Computed values

Ac5 In1 Ni2 Pd2 (P2/m) was studied in r2SCAN, where its cell volume per atom equals 28.1 Å³ per atom. Within HSE06, Ag3 Nb1 S2 Se2 (F-43m) is found to have a cell volume per atom of 29.8 Å³ per atom. C8 Cs1 Te1 (P21/c) was studied in r2SCAN+rVV10, where its cell volume per atom equals 19.6 Å³ per atom. Ga12SbAs2P9 (I222) was studied in r2SCAN+rVV10, where its cell volume per atom equals 21.1 Å³ per atom. As4 C16 Hf15 Ti4 (P-3m1) was studied in r2SCAN+rVV10, where its cell volume per atom equals 13.1 Å³ per atom. YTc4Ge2 (P42/mnm) was studied in r2SCAN, where its cell volume per atom equals 16.3 Å³ per atom. Ce8Pt2ZrO20 (C2/m) was studied in r2SCAN, where its cell volume per atom equals 13.2 Å³ per atom. Cu19 Li9 Sr2 (P-3m1) was studied in r2SCAN+rVV10, where its cell volume per atom equals 16.3 Å³ per atom. Bi2 O2 Sr5 (Ima2) was studied in r2SCAN, where its cell volume per atom equals 30.4 Å³ per atom. Within r2SCAN+rVV10, Y5SiTe4 (I4/m) is found to have a cell volume per atom of 28.3 Å³ per atom. Within r2SCAN+D4, Au1 Bi2 La2 Pt1 (P-3m1) is found to have a cell volume per atom of 27.3 Å³ per atom. As1 Hf4 N4 Te1 (P2/m) was studied in r2SCAN, where its cell volume per atom equals 15.7 Å³ per atom. Ge8 Ir8 K3 Na1 Zn4 (P4mm) was studied in r2SCAN+rVV10, where its cell volume per atom equals 20.4 Å³ per atom. Cs2SeS (P21/c) was studied in r2SCAN+rVV10, where its cell volume per atom equals 39.4 Å³ per atom. Within r2SCAN+rVV10, As1 Br1 Zn2 (I-42d) is found to have a cell volume per atom of 24.4 Å³ per atom. Within HSE06, FeSbO4 (I41md) is found to have a cell volume per atom of 11.0 Å³ per atom. Within r2SCAN+U, gamma-copper molybdate is found to have a cell volume per atom of 12.8 Å³ per atom. In the lab, it shows a volume of 12.68 Å³/atom (diffraction). Cl2 Nd3 Zn2 (I4/mmm) was studied in r2SCAN+rVV10, where its cell volume per atom equals 23.5 Å³ per atom. B1 La1 Pt2 (P4/nmm) was studied in r2SCAN, where its cell volume per atom equals 18.1 Å³ per atom. As measured, B1 La1 Pt2 (P6222) has a volume of 17.38 Å³/atom (diffraction). Within r2SCAN, N4 Ta2 Zr1 (Cmcm) is found to have a cell volume per atom of 11.2 Å³ per atom. Cs1 Mg1 S1 Sc1 Se2 (P2/m) was studied in r2SCAN+rVV10, where its cell volume per atom equals 24.9 Å³ per atom. Ca2 Ho1 O6 Ta1 (P21/c) was studied in HSE06, where its cell volume per atom equals 13.0 Å³ per atom. Hf1 O6 Sn2 (Pmmm) was studied in r2SCAN, where its cell volume per atom equals 12.3 Å³ per atom. I1 Nd1 O1 (P4/nmm) was studied in r2SCAN+rVV10, where its cell volume per atom equals 25.4 Å³ per atom. Within r2SCAN+rVV10, B7 Be1 La2 (Pnma) is found to have a cell volume per atom of 11.9 Å³ per atom. MnFe2B3 (Pmma) was studied in r2SCAN, where its cell volume per atom equals 8.6 Å³ per atom. Ba1 Hg1 Pt8 Si8 (P1) was studied in r2SCAN, where its cell volume per atom equals 18.1 Å³ per atom. Ba1 O1 Sr1 Te1 (P4/nmm) was studied in r2SCAN, where its cell volume per atom equals 29.8 Å³ per atom. Si3SbAs3 (C2/m) was studied in r2SCAN+D4, where its cell volume per atom equals 24.2 Å³ per atom. Within r2SCAN, ordered In0.5Ga0.5F2 (Pnma) is found to have a cell volume per atom of 15.0 Å³ per atom. Ga4 In2 S5 Se1 (Cc) was studied in r2SCAN+rVV10, where its cell volume per atom equals 23.7 Å³ per atom. In1 Mo2 Na1 O8 (I-4) was studied in r2SCAN+rVV10, where its cell volume per atom equals 11.7 Å³ per atom. When In1 Mo2 Na1 O8 (P-1) is measured, the volume is 15.82 Å³/atom (diffraction).